According to PBE+D3(BJ), ordered In0.75Ga0.25Se0.75S0.25 [P3m1] has a volume of 27 Å³ per atom.
At the r2SCAN meta-GGA level, CaSrTi2O6 [Amm2] (-3% biaxial strain in the (001) plane) shows a mean in-plane stress, positive in tension of -12.37 GPa.
At the r2SCAN+rVV10 level, GeSb2STe3 [R3m] (remark: doubtful: it includes the strain energy of another functional's geometry) shows an energy of formation of -0.1 eV per atom.
According to PET-OMat-S (machine-learned potential), MgGeN2 [R3m] ((0001)-plane biaxial strain: -0.75%) has an energy relative to the unstrained cell of 1.419 meV/atom and a mean in-plane stress, positive in tension of -2.426 GPa.
According to DFT (PBEsol), SnPbSi2O8 [Pm] (constrained to the SnGeSi2O8 lattice) has a mean electron mass of 0.40 electron masses.
According to DFT (PBE), wurtzite BAs [P63mc] (-1% biaxial strain in the (0001) plane) has a volume of 14 Å³ per atom. Experimentally, unstrained BAs (F-43m) has a volume of 13.63 Å³/atom (diffraction).
At the r2SCAN meta-GGA level, BaSrTi2O6 [Fm-3m] (+1% uniaxial strain along [110], other dimensions held) shows a mean distance to the nearest neighbour of 2.147 Å, a shortest distance from O to its first shell of neighbours of 1.979 Å and a longest distance from O to its first shell of neighbours of 1.989 Å.
According to PET-OMAD-S (machine-learned potential), Ga2AlSb3 [P3m1] ((0001)-plane biaxial strain: +0.8%) has a volume of 29 Å³ per atom.
At the PET-MAD-S 1.6 (machine-learned potential) level, LiAgF2 [Cm] (-2.4% uniaxial strain along [100]) shows a volume of 12 Å³ per atom.
According to DFT (PBE), Ti2NbMoS8 [C2/m] ((100)-plane biaxial strain: -1%) has a density of states within about 0.4 eV of the Fermi level of 0.472 states/eV per atom.
At the DFT (PBE) level, MnCuGa2 [P4/mmm] shows a net moment of 0.6 μB per atom.
According to PW91, Ba2TiSnO6 [P4/mmm] (remark: doubtful) has a mean electron mass of 0.42 electron masses.
At the DFT (PBE) level, CdHfP2 [R3m] (at 1 GPa) shows a volume of 25 Å³ per atom.
At the DFT (PBE) level, Mn4N [Pm-3m] ((111)-plane biaxial strain: +1.2%) (remark: doubtful) shows a density of states at the Fermi level of 1.075 states/eV per atom, a spin polarisation near the Fermi level of 62.14 % and a largest spin moment on one atom of 3.180 μB. When unstrained Mn4N (Pm-3m) is measured, the ordered moment is 0.9 μB (for Mn, face-centre site).
According to DFT (PBEsol), L12 LaSn3 [Pm-3m] has a longitudinal speed of sound in a polycrystal of 3.733 km/s, a transverse speed of sound in a polycrystal of 2.064 km/s and an elastic Debye temperature of 229.9 K. In the lab, LaSn3 (Pm-3m) shows a Debye temperature of 205 K (calorimetric, experimental value quoted from Bucher et al.).
At the r2SCAN+rVV10 level, hexagonal Na3Sb [P63/mmc] shows a volume of 29 Å³ per atom. In experiments on it, the volume is 29.48 Å³/atom (diffraction).